We ran HSEsol on cubic BaFeO3 (Pm-3m) and found that its calculated band gap is 0.00 eV. We ran GGA-PBE on ScFeRh (Imma) (+3% biaxial strain in the (001) plane, other dimensions held) and found that its calculated band gap is 0.00 eV. We ran r²SCAN on Al4NPAs2 (R3m) (at a pressure of 3 GPa) and found that its calculated band gap is 0.18 eV. We ran GGA-PBEsol on an ultrathin sheet of PdNb2S6 (in-plane ε_xx = ε_yy = +3.6%) and found that its calculated band gap is 0.00 eV. When Cr2Te3 (R-3) (under uniaxial strain of +1.2% in the [0001] direction) is calculated with GGA-PBEsol, the calculated band gap is 0.00 eV. We ran r²SCAN on Co5Pt2Cu (P3m1) (biaxially strained by +0.5% in the (0001) plane) and found that its calculated band gap is 0.00 eV. We ran GW (G0W0@LDA) on GeSiC2 (P-4m2) and found that its calculated band gap is 2.36 eV. When Ta5SbAs3 (Cm) is calculated with GGA-PBE, the calculated band gap is 0.00 eV. We ran GGA-PBEsol on TaW4 (C2/m) and found that its calculated band gap is 0.00 eV. When Nb3MoS8 (Cm) (biaxially strained by +1.2% in the (100) plane) is calculated with DFT-LDA, the calculated band gap is 0.00 eV. In the lab, (In0.25Ga0.75)2O3 (alloy) shows a band gap of 4.55 eV (PLD film). We ran r2SCAN+D3(BJ) on InGa3O6 (Cm) and found that its calculated band gap is 2.54 eV. Experimentally, Al0.25Ga0.75N (alloy, amorphous) has an optical gap of 4.1 eV (film, from transmission cutoff near 300 nm, UV-visible transmission). We ran optB86b-vdW on Ga3AlN4 (Pm) and found that its calculated band gap is 2.45 eV. We ran r²SCAN on antiperovskite Co3SnC and found that its calculated band gap is 0.00 eV. When GeSi3 (C2/m) is calculated with GFN1-xTB (tight binding), the calculated band gap is 0.33 eV. When Na4AsI (I4/mmm) is calculated with HSE (remark: doubtful: the step to a band edge, which was taken from another method's bands, may not hold here), the calculated band gap is 0.00 eV. We ran GGA-PBE on HfTi3O8 (P-4m2) (applied [110]–[001] shear of +6.75%) (remark: doubtful: the cells may differ in a second way, such as a distortion that only some of them made, so their differences needn't come from the stated change) and found that its calculated band gap is 2.17 eV. We ran r2SCAN+D3(BJ)-ATM on AgCd2CCl (Pmm2) (Pmm2 configuration) and found that its calculated band gap is 1.01 eV. When VTaC2 (P-6) (+2.4% equibiaxial strain in (11-20), other strain components zero) is calculated with GGA-PBEsol, the calculated band gap is 0.00 eV. We ran HSE03 on CuAlSiSe4 (I-4) and found that its calculated band gap is 2.60 eV. In the lab, RuSi (P213) shows a band gap of 0.26 eV (electrical transport). We ran GGA-PBEsol on B20 RuSi and found that its calculated band gap is 0.23 eV. When CsLiTa2O6 (R3m) is calculated with PBE0@PBE, the calculated band gap is 5.37 eV. As measured, unstrained ZnGeAs2 (chalcopyrite, I-42d) has a band gap of 1.15 eV (at Γ). When chalcopyrite ZnGeAs2 (-1.5% equibiaxial strain in (110), other strain components zero) is calculated with HSE06@PBE, the calculated band gap is 1.11 eV. When Ta4Nb4SiCN4 (C222) is calculated with r²SCAN, the calculated band gap is 0.00 eV. We ran PBE0@PBE on AgAuF4 (I4/mcm) and found that its calculated band gap is 3.81 eV.